Calculated properties

formula  symmetry  case  method  remark  result  observed
Ag₂Cr₂SbS₆  C2/m  -  r²SCAN+rVV10  -  maximum local spin moment 2.752 Bohr magnetons  -
MnMgRbCl₆  C2  (100) facet, thickness t = 6.5 Å  r²SCAN+rVV10  -  maximum local spin moment 3.663 Bohr magnetons  -
VMg₂I₆  P-31m  -  HSE06+D3  -  maximum local spin moment 2.672 Bohr magnetons  -
CuK₂O₂  I4/mmm  -  HSE06  doubtful: the run may have ended in a false, metastable or unconverged electronic or spin state  maximum local spin moment 0.350 Bohr magnetons  -
Ni₇Fe  P-6m2  substitutional Ag impurity at the Ni site (site 1 of 4), 3.57% Ag doping  r²SCAN  -  maximum local spin moment 2.863 Bohr magnetons  -
BiVO₃  Pnma  (100) facet, thickness t = 5.6 Å  HSE12  -  maximum local spin moment 1.482 Bohr magnetons  -
gadolinium phosphide  -  thin film exposing the (001) face, around 8 angstroms thick, outermost gadolinium swapped out for lanthanum  r²SCAN  -  maximum local spin moment 6.789 Bohr magnetons  -
nickel tantalate  P4₂/mnm  -  PBEsol+SOC  -  maximum local spin moment 1.534 Bohr magnetons; largest absolute orbital contribution to an atom's magnetic moment 0.148 Bohr magnetons  ordered moment = 1.6 μB (for Ni, 1.5 K, neutron powder diffraction)
CrRbC₂O₆  R-3  -  r²SCAN+rVV10  -  maximum local spin moment 2.582 Bohr magnetons  -
VTiO₃  R32  -  r²SCAN+D3(BJ)  -  maximum local spin moment 1.819 Bohr magnetons  -
GaFeCsF₆  P312  (11-20) facet, thickness t = 10.8 Å  HSE06  -  maximum local spin moment 3.617 Bohr magnetons  -
CrScS₃  R-3  -  LDA  -  maximum local spin moment 2.813 Bohr magnetons  -
SnAgMn₂Se₄  I-42m  -  HSE06  -  maximum local spin moment 4.348 Bohr magnetons  -
Fe₂GeO₅  Cmcm  -  r²SCAN  -  maximum local spin moment 3.998 Bohr magnetons  -
wolframite-type nickel molybdate  P2/c  -  r²SCAN+rVV10  not the ground state  maximum local spin moment 1.642 Bohr magnetons  NiMoO4 (C2/m): ordered moment = 1.62 μB (for Ni, 1.5 K, neutron powder diffraction)
orthorhombic CuGeO3  Pmma  -  r²SCAN-L  not the ground state  maximum local spin moment 0.658 Bohr magnetons  -